{"formula": "ReMoTe4", "sg": "P-6m2", "xc": "DFT-LDA", "density of states within about 0.2 eV of the Fermi level [states/eV per atom]": 0.649, "largest spin moment on one atom [μB]": 0.000}
{"formula": "PdNi3Ge4", "sg": "P21/m", "xc": "DFT (PBE)", "formation energy [eV/atom]": -0.33}
{"formula": "YAl2GaN4", "sg": "Cmmm", "case": "ε_biax = +4.5% in the (010) plane, all other strains zero", "xc": "PET-OMAD-S (machine-learned potential)", "energy relative to the unstrained cell [meV/atom]": 47.36, "mean in-plane stress, positive in tension [GPa]": 14.57}
{"formula": "IrSi2", "sg": "Fm-3m", "case": "uniaxial strain ε = +2.4% along [001]", "xc": "r2SCAN meta-GGA", "lowest optical phonon at the zone centre (negative if imaginary) [cm⁻¹]": 269.9}
{"formula": "PtZnAl4", "sg": "I422", "xc": "PET-OMAD-S (machine-learned potential)", "bulk modulus [GPa]": 110}
{"formula": "MgZn4O5", "sg": "P3m1", "case": "P3m1 atomic arrangement with 10% mixed pairs", "xc": "r2SCAN meta-GGA", "formation energy [eV/atom]": -1.91}
{"formula": "Li3Ti8O16", "sg": "P-4m2", "xc": "r2SCAN meta-GGA", "density of states within about 0.4 eV of the Fermi level [states/eV per atom]": 0.287}
{"formula": "Ta5Al2C3", "sg": "R-3m", "xc": "DFT (PBEsol)", "formation energy [eV/atom]": -0.61}
{"formula": "CaCdPb", "sg": "P-62m", "xc": "PBE+D3(BJ)", "density of states within about 0.2 eV of the Fermi level [states/eV per atom]": 0.199}
{"formula": "zinc-blende gallium monoarsenide", "sg": "F-43m", "case": "ε_biax = +2% in the (001) plane, all other strains zero", "xc": "DFT (PBE)", "lowest optical phonon at the zone centre (negative if imaginary) [cm⁻¹]": 242.7}
{"formula": "CdZnSSe", "sg": "P3m1", "xc": "CHGNet 0.3.0+D3(BJ) (machine-learned potential)", "remark": "without LO-TO splitting", "highest zone-center phonon frequency [cm-1]": 262}
{"formula": "InB5AsSb5", "sg": "Cm", "xc": "r2SCAN meta-GGA", "volume [Å³/atom]": 19.7}
{"formula": "HfZr2TiSe8", "sg": "R3m", "case": "under 4 GPa", "xc": "SCAN", "theoretical band gap [eV]": 0.00}
{"formula": "double perovskite Cs2AgInF6", "sg": "Fm-3m", "xc": "MACE-MPA-0 (machine-learned potential)", "volume [Å³/atom]": 19.9}
{"formula": "AlCNi3", "sg": "Pm-3m", "xc": "DFT (PBE)", "density of states within about 0.2 eV of the Fermi level [states/eV per atom]": 0.426, "shear modulus (Hill average) [GPa]": 74.49, "Young's modulus (Hill average) [GPa]": 199.0, "elastic constant C11 [GPa]": 369.6, "elastic constant C12 [GPa]": 118.3, "elastic constant C44 [GPa]": 51.75}
{"formula": "B2S2Te", "sg": "I41md", "case": "-1.2% uniaxial strain along [110]", "xc": "revPBE", "theoretical band gap [eV]": 1.71}
{"formula": "C5Si7", "sg": "P3m1", "xc": "GFN1-xTB (tight binding)", "volume [Å³/atom]": 12.9}
{"formula": "Ni7Hg5B3", "sg": "Pmma", "xc": "DFT (PBE)", "lattice constant a [Å]": 10.58, "lattice constant b [Å]": 2.885, "lattice constant c [Å]": 13.10}
{"formula": "ScNaZr2O6", "sg": "I-42m", "xc": "SevenNet-l3i5 (machine-learned potential)", "formation energy [eV/atom]": -2.97}
{"formula": "Ba4PbHf5O15", "sg": "P4/mmm", "xc": "WC", "hole mass (harmonic mean over directions) [m_e]": 1.758}
{"formula": "GaAl2BP4", "sg": "Pm", "case": "+2% isotropic strain within the (001) plane", "xc": "HSE06@PBE", "theoretical smallest direct gap [eV]": 1.606}
{"formula": "Bi3SbTe6", "sg": "R3m", "case": "-1% isotropic strain within the (0001) plane", "xc": "GFN1-xTB (tight binding)", "energy relative to the unstrained cell [meV/atom]": 1.105, "mean in-plane stress, positive in tension [GPa]": -0.587}
{"formula": "orthorhombic tridymite (silicon(IV) oxide)", "sg": "C222_1", "case": "-1% isotropic strain within the (001) plane", "xc": "non-SCC DFTB (tight binding)", "lowest optical phonon at the zone centre (negative if imaginary) [cm⁻¹]": 58.76}
{"formula": "beta-quartz germanium(IV) oxide", "xc": "HSE06@PBE", "theoretical band gap [eV]": 5.10, "expt.": "GeO2 (rutile, P42/mnm): band gap 4.68 eV (10 K, optical absorption)"}